Calculated properties

Formula; Symmetry; Case; Method; Remark; Result; measured
Co3Ga8Pt2; Cmmm; -; DFT-PBEsol; -; net magnetization 0.00 μ_B/atom; -
(0001) D019 GaTi3 surface; P63/mmc; -; DFT-r2SCAN; -; vacuum work function 4.24 eV; -
Ta3Ge; P42/n; -; DFT-r2SCAN; -; "rigidity modulus 83 GPa; Young's modulus E 220 GPa"; -
C3Ti2V2; C2/m; -; DFT-r2SCAN; -; "rigidity modulus 157 GPa; Young's modulus E 378 GPa"; -
wollastonite (CaO3Si); P-1; antimony-on-silicon substitution (SbSi); the study of a defect in HSE06 (with r²SCAN's lattice and size correction); -; "E_C − E_D (HSE06) 3.59 eV; defect acceptor ionization energy E_A − E_V calculated with HSE06 3.31 eV; HSE06 depth of the defect's deepest level from the nearer band edge 3.31 eV"; -
F6FeLiRb2; Fm-3m; -; r²SCAN+U; -; V/N 13.8 Å^3/atom; F6FeLiRb2 (R-3m): volume = 14.37 Å³/atom (diffraction)
As4Ga2SiZn; I-42m; -; DFT-r2SCAN; -; "mass per unit volume 5.00 g cm⁻³; signed distance to the hull of all other phases (positive above) 1 meV atom⁻¹; E_coh 3.28 eV/atom"; -
SrAu5; P6/mmm; (11-20) surface; DFT-r2SCAN; -; vacuum work function 4.37 eV; -
(100) orthorhombic CrDyO3 surface; -; on: anion; r²SCAN+U; -; energy of adsorption E_ad of H bound to an anion -0.39 eV; -
Fe2P2Rb; I4/mmm; hydrogen interstitial (H_i); DFT-r2SCAN; may include the filling of a band; binding energy of a single interstitial H atom -0.45 eV; -
normal spinel O4SnZn2; -; -; DFT-HSE06; -; computed min. direct gap 2.32 eV; -
CuHg2AlSe4; I-42m; -; DFT-HSE06; -; computed band gap E_g 0.87 eV; -
monoclinic O3W; P21/c; tantalum-on-tungsten substitution (TaW); the study of a defect in HSE06 (with r²SCAN's lattice and size correction); -; "E_C − E_D (HSE06) 1.81 eV; defect acceptor ionization energy E_A − E_V calculated with HSE06 1.09 eV; HSE06 depth of the defect's deepest level from the nearer band edge 1.09 eV"; -
O4V2Zn; Fd-3m; -; DFT-r2SCAN; -; "crystal elongation from the Wulff construction 1; flatness of the Wulff construction 1; average surface energy of the equilibrium crystal shape 1.516 J m-2; 5 nm particle formation energy -2.277 eV/atom; sphericity of the Wulff shape 0.96"; -
beta-O2Te; -; -; r²SCAN+rVV10; -; formation energy from the elements -1.13 eV/atom; formation enthalpy = -325.3 kJ/mol, or -1.1237 eV/atom (tellurite, orthorhombic, 298 K)
Sc3PbN; Pm-3m; -; r²SCAN+rVV10; -; net magnetization 0.00 μ_B/atom; -
Co2SiZn; Fm-3m; -; DFT-r2SCAN; -; "rigidity modulus 101 GPa; Young's modulus E 262 GPa"; -
Mg18OS18Se17Zn18; P3m1; -; r²SCANh; -; formation energy from the elements -1.29 eV/atom; -
Ta2NbRh3; Pmma; -; DFT-r2SCAN; -; net magnetization 0.00 μ_B/atom; -
Cd2MgSe3; Imm2; -; DFT-r2SCAN; -; "mass per unit volume 4.81 g cm⁻³; E_coh 2.90 eV/atom"; -
Ca24MnRu5O36; P-3; -; DFT-r2SCAN; -; bulk elastic modulus 121 GPa; -
double perovskite NdO6Sr2Ta; -; -; DFT-r2SCAN; -; V/N 14.8 Å^3/atom; volume = 14.67 Å³/atom (diffraction)
Al4Co5Fe; R-3m; -; DFT-r2SCAN; -; "mass per unit volume 6.68 g cm⁻³; signed distance to the hull of all other phases (positive above) 27 meV atom⁻¹; E_coh 4.72 eV/atom; total density of states (TDOS) at E_F 0.44 per eV per atom"; -
InPSZn; R3m; -; DFT-r2SCAN; -; computed min. direct gap 1.24 eV; -